SnGeSeTe, 2D form, +2% uniaxial strain along a shortest lattice vector by HSE06@PBE => theoretical minimum direct energy gap 1.157 eV
BaCo₂Bi₂O (P4/mmm) by LAK => N(E) within ~0.2 eV of EF 0.479 states/eV per atom, spin polarization around the Fermi energy -17.47 %, highest spin magnetic moment among all atomic sites 2.151 μ_B
InGaAlAs₃ (P6₃mc) by PBEsol => V/N 24.5 Å³ per atom
TiSSe, 2D form by PBEsol => lattice constant a 3.360 Å, mean nearest-neighbour (NN) spacing 2.461 Å, thickness t measured between outermost atomic centres 3.113 Å
SnGeO₃ (Amm2) by B3LYP => theoretical band gap Eg 3.14 eV
Pt₄GeSi₃ (Pm) by PBEsol => V/N 15.2 Å³ per atom
GaAl2As3 (P3m1), on the lattice of GaAl2P3 by PBEsol => bulk modulus B0 115 GPa
orthorhombic magnesium germanium nitride (Pna2₁), +1% biaxial strain in the (100) plane by PET-MAD-S 1.6 (machine-learned potential) => strain energy Es 2.331 meV/atom, mean in-plane stress (negative in compression) 3.092 GPa
Pb₂AlNbO₆ (P4/mmm) by HSE06@PBE => theoretical minimum direct energy gap 2.479 eV
Cu₂MnGaTe₄ (I4̄), +0.8% biaxial strain in the (001) plane by PET-OMat-S (machine-learned potential) => V/N 28.0 Å³ per atom
Mn₂SSe (R3̄m), +1.5% biaxial strain in the (0001) plane by r2SCAN => V/N 18.8 Å³ per atom
Hf3Zr2N5 (R-3m) by LDA => N(E) within ~0.2 eV of EF 0.318 states/eV per atom
zinc-blende GaP (F-43m) by GW (G₀W₀@PBE) => theoretical band gap Eg 2.08 eV; vs experimental value: band gap 2.26 eV (cubic, 300 K)
RuB₂ (ruthenium diboride) (Pmmn), +2% uniaxial strain along [001], other dimensions held by MACE-MPA-0 (machine-learned potential) => strain energy Es 7.346 meV/atom, uniaxial normal stress (compression negative) 12.79 GPa
AuI (gold(I) iodide) (P4₂/ncm), +1.5% biaxial strain in the (001) plane by PBE+D3(BJ) => lattice constant a 4.334 Å, c lattice constant 13.56 Å, mass per unit volume 8.445 g cm⁻³, mean nearest-neighbour (NN) spacing 2.629 Å, shortest bond length from Au to its first coordination sphere 2.629 Å, maximum distance from Au to its first-shell neighbors 2.629 Å; vs experimental value: unstrained AuI (P42/ncm): density 8.25 g/cm³ (293 K, pycnometry); unstrained AuI (tetragonal, P42/ncm): a = 4.35, c = 13.73 Å (powder)
GaBAsSb (P3m1) by PET-OMAD-S (machine-learned potential) (remark: without LO-TO splitting) => highest Γ-point phonon frequency 683 cm⁻¹
VTa₂NbO₈ (Cmm2), +1% biaxial strain in the (001) plane by LDA => theoretical band gap Eg 0.00 eV
W₂V₂S₇Se (Pm) by PBE+D3(BJ) => magnetic moment per atom 0.12 μB per atom
Ca₄SbI₅ (I4/mmm) by PBE+D3(BJ) (remark: doubtful: the cell is unstable against strain in DFT) => elastic modulus C11 65.21 GPa, elastic modulus C12 7.40 GPa, elastic modulus C13 2.63 GPa, elastic modulus C33 25.32 GPa, elastic modulus C44 -5.10 GPa
HfZrN2 (P-6m2), -2% uniaxial strain along [0001] by r2SCAN => V/N 11.6 Å³ per atom
1T-tantalum diselenide (P3̄m1), -3% biaxial strain in the (0001) plane by r²SCAN+rVV10 => N(E) within ~0.2 eV of EF 0.450 states/eV per atom, mean Fermi velocity ⟨vF⟩ 6.029 10⁵ m/s, strain energy Es 22.65 meV/atom, mean in-plane stress (negative in compression) -5.437 GPa
Hf₂Li (I4/mmm) by PBEsol => θD from elastic constants 211.8 K
Cu₆Ir₃Pt (P6̄m2), +2.4% biaxial strain in the (0001) plane, other dimensions held by PBEsol => N(E) within ~0.2 eV of EF 1.016 states/eV per atom, mean in-plane stress (negative in compression) 11.91 GPa
FeNbSe4 (P-6m2), -2.4% biaxial strain in the (0001) plane by r2SCAN => N(E) within ~0.2 eV of EF 0.540 states/eV per atom, spin polarization around the Fermi energy 17.06 %, highest spin magnetic moment among all atomic sites 2.347 μ_B
ScNbZr₂F₆ (Amm2) by rVV10 (remark: doubtful: the cell's symmetry or starting geometry may have kept it from a lower structure) => maximum distance from Zr to its first-shell neighbors 2.402 Å
Ti₅Se₄ (I4/m) by PBE => V/N 18.3 Å³ per atom
Cs₂TiF₆ (cesium hexafluorotitanate) (P3̄m1), +1.5% biaxial strain in the (0001) plane, other dimensions held by PBEsol => mean nearest-neighbour (NN) spacing 2.164 Å, shortest bond length from Cs to its first coordination sphere 3.160 Å, maximum distance from Cs to its first-shell neighbors 3.257 Å
CsCl-type YAg by PBE => N(E) within ~0.2 eV of EF 0.660 states/eV per atom, mean Fermi velocity ⟨vF⟩ 5.394 10⁵ m/s, G_Hill 27.66 GPa, E_VRH 72.88 GPa, elastic modulus C11 93.32 GPa, elastic modulus C12 53.28 GPa; vs experimental value: C11 102.4 GPa (300 K, experiment quoted from Morris et al. 2004), C12 54 GPa (300 K, experiment quoted from Morris et al. 2004)
BaSrNBr (R3m), -1.2% uniaxial strain along [0001] by HSE06@PBE => theoretical band gap Eg 2.53 eV
InAl₂ (P3̄m1) by PBE => bulk modulus B0 52 GPa
Hf2NbMoN4 (P3m1) by PET-OMat-S (machine-learned potential) => bulk modulus B0 266 GPa
In2AlPAs2 (Imm2) by r2SCAN => hole effective mass (harmonic mean over directions) 0.176 m_e